[DFT (r2SCAN)] bismuth iridium oxide Bi3Ir3O11 (Pn-3): volume = 12.2 Å³/atom
[DFT (r2SCAN)] H3 La3 N4 (I4mm): volume = 14.7 Å³/atom
[DFT (r2SCAN)] Mg4Rh3Pt9 (Pm-3m): volume = 14.9 Å³/atom
[r2SCAN+rVV10] barium oxide Ba2O (P-3m1): volume = 32.0 Å³/atom
[DFT (r2SCAN)] intermetallic FePt2Cd (I4/mmm): volume = 15.5 Å³/atom
[DFT (r2SCAN)] intermetallic ScPd5Au4 (Cmmm): volume = 16.3 Å³/atom
[DFT (r2SCAN)] B3 Co10 Ge1 (Fm-3m): volume = 9.8 Å³/atom
[DFT (r2SCAN)] Ag1 O5 Sb1 Si1 (Pnna): volume = 13.5 Å³/atom
[DFT (r2SCAN)] K1 O5 Si1 Ta1 (C2/c): volume = 13.0 Å³/atom
[r2SCAN+rVV10] β-disilver telluride: volume = 23.6 Å³/atom; vs experiment: volume 22.56 Å³/atom (297 K, diffraction)
[r2SCAN+rVV10] Ba4 Be3 N2 O6 Si1 (Pmna): volume = 13.4 Å³/atom
[r2SCAN+rVV10] AlSbO4 (Pna21): volume = 10.0 Å³/atom
[r2SCAN+rVV10] titanium sulfide Ti20S21 (Pmm2): volume = 15.0 Å³/atom
[r2SCAN+rVV10] Cl2 F4 Pb1 Sn1 (Cm): volume = 19.0 Å³/atom
[DFT (r2SCAN)] Cu1 La1 Ni1 Si2 Th1 (P3m1): volume = 20.5 Å³/atom
[DFT (r2SCAN)] MgS (Pnma): volume = 23.1 Å³/atom; vs experiment: MgS (Fm-3m): volume 17.61 Å³/atom (diffraction)
[r2SCANh] MgCdAuI5 (C2/m): volume = 38.3 Å³/atom
[DFT (r2SCAN)] intermetallic Mg2Ti3Pt23 (P2/m): volume = 15.3 Å³/atom
[DFT (r2SCAN)] SrLa2Ni9In6 (P6/mmm): volume = 18.1 Å³/atom
[DFT (r2SCAN)] Cd2 Nb1 O7 Sb1 (P4122): volume = 12.6 Å³/atom
[DFT (r2SCAN)] titanium ruthenium boride Ti3Ru5B2 (P4/mbm): volume = 12.7 Å³/atom
[DFT (r2SCAN)] Ga2 Ge1 O5 (P2/m): volume = 12.3 Å³/atom
[DFT (r2SCAN)] tantalum tungsten technetium oxide TaW5TcO21 (P21), spin polarisation off: volume = 14.1 Å³/atom
[DFT (r2SCAN)] scandium tin telluride ScSnTe2 (R-3m): volume = 30.2 Å³/atom
[DFT (r2SCAN)] titanium iron aluminum antimonide Ti3Fe3AlSb3 (Imm2): volume = 16.0 Å³/atom
[DFT (r2SCAN)] Hf4PtC3 (P63/mmc): volume = 14.1 Å³/atom
[DFT (r2SCAN)] SnB3O6 (R3): volume = 12.0 Å³/atom
[r2SCAN+rVV10] tantalum sulfide Ta4S9 (Pmma): volume = 19.9 Å³/atom
[DFT (r2SCAN)] F1 H2 N1 Zn1 (Pmm2): volume = 9.4 Å³/atom
[DFT (r2SCAN)] manganese vanadium sulfide MnV2S3 (Immm): volume = 16.6 Å³/atom
[r2SCAN+rVV10] montroydite (HgO) (Pnma): volume = 16.0 Å³/atom; vs experiment: volume 16.07 Å³/atom (diffraction)
[DFT (r2SCAN)] Cu1 Ga1 Mg30 O72 V16 (P3): volume = 9.9 Å³/atom